First-principles data

bixbyite In2O3 in Ia-3 | r2SCAN | volume per atom: 13 Å³/atom [experiment: volume = 12.94 Å³/atom (diffraction)]
Ba4Ru3O10 in Cmce | HSEsol (remark: in its own antiferromagnetic order) | magnetic moment per atom: 0.0 μB/atom
perovskite KZnF3 | r2SCAN | atomization energy per atom: 3.81 eV/atom
A15 Mo3Si in No. 223 | r2SCAN+rVV10 | elastic constant C33: 509 GPa | elastic constant C44: 123 GPa | elastic constant C66: 123 GPa [experiment: C44 = 130 GPa (single crystal, nanoindentation)]
kotoite-type Ni3(BO3)2 | PBEsol | optical dielectric constant: 7.43
B11 TiAg in P4/nmm | SCAN | a: 2.901 angstrom | cell parameter along the c axis: 8.037 angstrom [experiment: a = 4.11 Å (tP4)]
Nb2C in Pnma | LDA | a: 10.807 angstrom | b lattice parameter: 3.057 angstrom | cell parameter along the c axis: 4.918 angstrom
cubic TlCl in No. 221, geometry from r2SCAN plus rVV10 nonlocal correlation | PBEsol (remark: on the structure from r²SCAN+rVV10) | optical dielectric constant: 5.72 [experiment: electronic permittivity = 5.1 (CsCl type, infrared reflectivity oscillator fit)]
trigonal Mg4Nb2O9 in No. 165 | HSE06 | optical dielectric constant: 3.63
cubic CeSn3 in No. 221 | optB88-vdW | isotropic modulus of rigidity: 30.2 GPa | Young's modulus of a randomly oriented polycrystal: 77.1 GPa | Poisson coefficient ν in the isotropic approximation: 0.277 | elastic constant C11: 85.2 GPa | elastic constant C12: 43.8 GPa | elastic constant C13: 43.8 GPa [experiment: Young's modulus = 69 GPa (nanoindentation), C11 = 81 GPa]
tetragonal Sr2CuO2Cl2 in No. 139 | PBE0 | calculated smallest direct band-gap energy Eg,dir: 4.32 eV
rhombohedral ScCl3 in No. 148 | BLYP (remark: it relaxed far from the starting structure) | a: 6.617 angstrom | cell parameter along the c axis: 31.942 angstrom [experiment: a = 6.384, c = 17.78 Å (BiI3 type)]
cubic RuSe2 | HSE06 | calculated smallest direct band-gap energy Eg,dir: 1.64 eV
pyrite-type PtAs2 | PBE0 | calculated bandgap energy: 1.2 eV [experiment: band gap = 0.55 eV]
LaRu4P12 in Im-3 | r2SCAN+rVV10 | bulk modulus K: 178 GPa [experiment: bulk modulus = 172 GPa (filled skutterudite)]
MgAl2O4 spinel in Fd-3m, on the r2SCAN+rVV10 structure | r2SCAN | optical dielectric constant: 2.90 [experiment: electronic permittivity = 2.77 (300 K, infrared reflectance)]